First-principles data

Formula & Space group & Theory & Density of states within about 0.4 eV of the Fermi level [states/eV per atom] & Spin polarisation near the Fermi level [%] & Largest spin moment on one atom [μB] & lab value \\
\hline
FeB & Cmcm & HSE06 & 0.285 & -23.78 & 2.572 & FeB (Pnma): ordered moment 1.1 μB (for Fe, 4 K, magnetisation) \\